Computed values

Formula	Space group	System	Functional	Calculated E_gap [eV]	measured
BiZnSrH(11-20)	P3m1, no. 156	thickness t = 9.0 Å	hybrid DFT (HSE06)	1.9	-
Mn2VGeN	I4/mcm	-	DFT (PBEsol)	0.0	-
Na2HgF4	C2/m	(001) surface, 5.1 Å film	hybrid DFT (HSE06)	4.5	-
Zr3Hf2C2N3(001)	I4/mmm, no. 139	thickness t = 11.4 Å	hybrid DFT (HSE06)	0.0	-
Mg7In2	P-31m	(0001) surface, 7.8 Å film	hybrid DFT (HSE06)	0.0	-
CoNi2	Immm	(001) surface, 11.0 Å film	HISS	0.0	-
ordered Rb0.5K0.5N2(010)	C2/m, no. 12	thickness t = 8.9 Å	DFT (PBEsol)	0.0	-
Pt4In	Imma	(001) surface, 13.9 Å film	SOGGA	0.0	-
NbS2	R3m, no. 160	two-dimensional (2D) nanosheet, 1L	DFT (PBEsol)	0.0	bulk NbS2 (P63/mmc): band gap 0 eV (a metal, no gap)
ordered Zr0.75Ti0.25As	P3m1, no. 156	-	MVS	0.0	-
Zn2OS	I-42d, no. 122	-	DFT (PBEsol)	1.2	ZnO0.5S0.5 (alloy): band gap 2.6 eV (films by pulsed laser deposition and ALD)
ordered Ga0.8Al0.2Sb(100)	I-4m2, no. 119	thickness t = 8.7 Å	hybrid DFT (HSE06)	1.1	Ga0.8Al0.2Sb (alloy, F-43m): band gap 0.94 eV (300 K, cast ingot, p-type 8.6e17 to 2.8e18 cm-3, optical)